Calculated properties

At the PBE+SOC level, a nanosheet of calcium hydride chloride shows a hole mass (harmonic mean over directions) of 6.464 m_e.
According to PET-OMAD-S (machine-learned potential), Ga1 O4 Tl1 Zn1 in R3m (under uniaxial strain of -2% in the [11-20] direction) has a volume of 12.2 Å³/atom.
At the BLYP level, In1 N2 Sc1 in P3m1 shows an energy of formation of -1.01 eV/atom.
According to PET-OMat-S (machine-learned potential), N8 Si3 Zr3 in P-6 (remark: without LO-TO splitting) has a top optical phonon of 922 cm-1.
According to r²SCAN, InScO3 in C2/m has a mean distance from the Sc site to its 6 nearest neighbours of 2.151 Å.
According to PBEsol, Mg1 Se3 Te3 Zn5 in P3m1 (constrained to the CdZn5Se3Te3 lattice) has a mean distance to the nearest neighbour of 2.519 Å and a mean distance from the Mg site to its 4 nearest neighbours of 2.720 Å.
According to PET-OMat-S (machine-learned potential), N3 Ta1 W2 in P-6m2 has a bulk modulus of 342 GPa.
According to PBE, rutile germanium dioxide (+2% biaxial strain in (100), no Poisson relaxation) (remark: without LO-TO splitting) has a top optical phonon of 741 cm-1. Experimentally, unstrained GeO2 (rutile-type, P42/mnm) has a highest zone-centre phonon of 873 cm⁻¹ (300 K, micro-Raman spectroscopy).